With mBJ, we obtain for a neutral hydrogen interstitial defect (H_i) in SOD-magnesium monoxide (24-atom simulation cell) a max. atomic spin moment m_s of 0.023 Bohr magnetons.

Calculations on a freestanding sheet of MnBiSbTe4 [R3m, No. 160] (2-layer) with r²SCAN+rVV10 yield a max. atomic spin moment m_s of 4.318 Bohr magnetons.

With GGA-PBE, we obtain for a mercury-on-aluminum substitution (Hg_Al) in In2AlN3 (indium aluminum nitride) [P3m1, No. 156] (1 out of 4) a max. atomic spin moment m_s of 0.077 Bohr magnetons.

With r²SCAN, we obtain for Ba2RuSnO6 [Fm-3m] a max. atomic spin moment m_s of 1.531 Bohr magnetons.

Measurements on NiO (R-3m) find an ordered moment of 2 μB (rhombohedral, for Ni, neutron diffraction). Calculations on nickelous oxide (NiO) [R-3m, No. 166] with GGA-PBE yield a max. atomic spin moment m_s of 1.405 Bohr magnetons.

With revTPSS, we obtain for spinel CoCr2O4 [Fd-3m] a max. atomic spin moment m_s of 2.769 Bohr magnetons.

Calculations on ordered MnS0.5Se0.5 [R-3m, No. 166] with GGA-PBEsol yield a max. atomic spin moment m_s of 3.906 Bohr magnetons.

With optB86b-vdW+U, we obtain for CdMnTe2 [Cm] a max. atomic spin moment m_s of 4.488 Bohr magnetons.

Calculations on La substituting for Hf in Na2ZnHfO4 [C2/m] (25% La) with r²SCAN+rVV10 yield a max. atomic spin moment m_s of 0.147 Bohr magnetons.

With LDA, we obtain for a neutral molybdenum interstitial (Mo_i) in TaMo2ReS8 (tantalum molybdenum rhenium sulfide) [Pmm2, No. 25] (24-atom simulation cell) a max. atomic spin moment m_s of 0.000 Bohr magnetons.

With GGA-PBEsol, we obtain for SmMn2Si2 (samarium manganese silicide) [I4/mmm, No. 139] a max. atomic spin moment m_s of 5.365 Bohr magnetons.

With GGA-PBEsol, we obtain for EuCd2As2 (europium cadmium arsenide) [P-3m1, No. 164] a max. atomic spin moment m_s of 6.766 Bohr magnetons.

With r²SCAN, we obtain for MgNiO2 (magnesium nickel oxide) [R-3m, No. 166] a max. atomic spin moment m_s of 1.643 Bohr magnetons.

Calculations on a neutral manganese vacancy (V_Mn) in MnZnF4 (manganese zinc fluoride) [Cmmm, No. 65] (24-atom simulation cell) with GGA-PBE (remark: doubtful) yield a max. atomic spin moment m_s of 4.431 Bohr magnetons.

With GGA-PBE, we obtain for VS2O8 [R3, No. 146] a max. atomic spin moment m_s of 1.034 Bohr magnetons.

In experiments on NaFeO2 (β, Pna21), the ordered moment is 4.2 μB (for Fe, 290 K). Calculations on sodium ferrite (NaFeO2) [C2/m, No. 12] with GGA-PBEsol yield a max. atomic spin moment m_s of 3.605 Bohr magnetons.

Experiment gives Cu2MnSnS4 (I-42m) an ordered moment of 4.28 μB (single crystal, for Mn, 2 K, single-crystal neutron diffraction). Calculations on Cu2MnSnS4 [Fmm2] with HSE yield a max. atomic spin moment m_s of 4.253 Bohr magnetons.

Calculations on a neutral oxygen vacancy (Vac_O) (3-fold site) in magnesium metavanadate (MgV2O6) [C2/m, No. 12] (27-atom simulation cell) with GGA-PBE (remark: doubtful) yield a max. atomic spin moment m_s of 1.274 Bohr magnetons.

Calculations on a freestanding sheet of CdNiCl4 (cadmium nickel chloride) [C2/m, No. 12] (2-layer) with PBE+U yield a max. atomic spin moment m_s of 1.708 Bohr magnetons.

With PW91, we obtain for HfVO4 (hafnium vanadium oxide) [I-4m2, No. 119] a max. atomic spin moment m_s of 0.972 Bohr magnetons.

With GGA-PBE, we obtain for NiTiTa2O8 (nickel titanium tantalum oxide) [Imm2, No. 44] a max. atomic spin moment m_s of 1.548 Bohr magnetons.

Calculations on the (111) facet of γ′-TiCo3 (8.2 Å thick layer) with GGA-PBEsol yield a max. atomic spin moment m_s of 1.349 Bohr magnetons.

With LDA, we obtain for a freestanding sheet of CdMnCl4 (cadmium manganese chloride) [C2/m, No. 12] (1L) a max. atomic spin moment m_s of 4.301 Bohr magnetons.

With r²SCAN, we obtain for the (001) facet of chromous fluoride (CrF2) [P21/c, No. 14] (7.1 Å thick layer) a max. atomic spin moment m_s of 3.806 Bohr magnetons.

With PW91, we obtain for zincochromite (zinc chromite) (remark: not the ground state) a max. atomic spin moment m_s of 2.709 Bohr magnetons.

Calculations on a freestanding sheet of MnBi2S2Te2 [R3m, No. 160] (2-layer) with rev-vdW-DF2 yield a max. atomic spin moment m_s of 4.188 Bohr magnetons.

With GGA-PBE, we obtain for the (11-20) facet of MnFeTe2 (manganese iron telluride) [P-3m1, No. 164] (4.1 Å thick layer) a max. atomic spin moment m_s of 4.081 Bohr magnetons.

As measured, LiCoPO4 (Pnma) has an ordered moment of 3.54 μB (for Co, at a low temperature, by neutron diffraction, on a single crystal). With GGA-PBE, we obtain for lithium cobalt(II) phosphate (LiCoPO4) [I-4, No. 82] a max. atomic spin moment m_s of 2.691 Bohr magnetons.

Calculations on alpha-Sr2VO4 [I4/mmm, No. 139] with HSE yield a max. atomic spin moment m_s of 0.809 Bohr magnetons.

In experiments on Cu2MnGeS4 (Pmn21), the ordered moment is 4.3 μB (for Mn, neutron diffraction). Calculations on orthorhombic Cu2MnGeS4 with rSCAN yield a max. atomic spin moment m_s of 4.219 Bohr magnetons.

With LDA, we obtain for a neutral gold vacancy (V_Au) in sodium tetrafluoroaurate(III) (NaAuF4) [I4/mcm, No. 140] (24-atom simulation cell) a max. atomic spin moment m_s of 0.338 Bohr magnetons.

Calculations on the (110) facet of orthorhombic chromium(III) vanadate (13.8 Å thick layer) with GGA-PBEsol yield a max. atomic spin moment m_s of 2.107 Bohr magnetons.